DFT results

formula, space group, system, method, remark, E_f [eV atom⁻¹], expt.
LiAgCl2, "Pmmn, #59", -, PET-MAD-S 1.6 (machine-learned potential), -, -1.35, -
Ti2BiAlO6, "R3, #146", -, SevenNet-0 (machine-learned potential), -, -2.42, -
Al4PAs3, "Cm, #8", -, rSCAN, doubtful: it includes the strain energy of another functional's geometry, -0.66, -
In3P2As, "Pm, #6", -, PET-OMat-S (machine-learned potential), -, -0.23, -
argutite (GeO2), -, -, revTPSS, doubtful: it includes the strain energy of another functional's geometry, -1.67, formation enthalpy -580.1 kJ/mol (298.15 K)
SnGeSeTe, "Pm, #6", -, optB88-vdW, -, -0.28, -
LaY2LuO6, "P3m1, #156", -, RPBE, doubtful: it includes the strain energy of another functional's geometry, -3.33, -
In2Sb2Te3Se3, -, 2D sheet, LAK, doubtful: it includes the strain energy of another functional's geometry, -0.27, -
CoNiTe4, "P-3m1, #164", -, PBE, doubtful, -0.22, -
Ca6SiGeO2, "Imm2, #44", -, PBE+D3(BJ), doubtful: it includes the strain energy of another functional's geometry, -1.61, -
Nb6Fe7, R-3m, -, PBEsol, -, -0.17, -
WMoTeSe3, -, 2D sheet, PET-MAD-S 1.6 (machine-learned potential), -, -0.54, -